Within r2SCAN+rVV10, W3FeV4 (Im-3m) is found to have a density of states within about 0.2 eV of the Fermi level of 0.470 states/eV per atom.

In experiments on unstrained Ni0.5Pt0.5 (alloy, Fm-3m), the ordered moment is 0.28 μB (for Ni, magnetic diffuse neutron scattering). Within HISS, PtNi (Pm-3m) (in the unit cell of NiAl) is found to have a density of states within about 0.2 eV of the Fermi level of 0.462 states/eV per atom, a spin polarisation near the Fermi level of -75.05 % and a largest spin moment on one atom of 1.038 μB.

HfRuCuSi2 (I-4m2) (+0.75% biaxial strain in the (001) plane) was studied in GGA-PBEsol, where its density of states within about 0.2 eV of the Fermi level equals 0.645 states/eV per atom, its energy relative to the unstrained cell equals 1.128 meV/atom and its mean in-plane stress, positive in tension equals 1.696 GPa.

Within HISS, Hg2Zr3Hf (P4mm) is found to have a density of states within about 0.2 eV of the Fermi level of 0.517 states/eV per atom, a shear modulus (Hill average) of 60.84 GPa, a Young's modulus (Hill average) of 155.8 GPa, an elastic constant C11 of 191.6 GPa, an elastic constant C12 of 69.83 GPa and an elastic constant C13 of 100.8 GPa.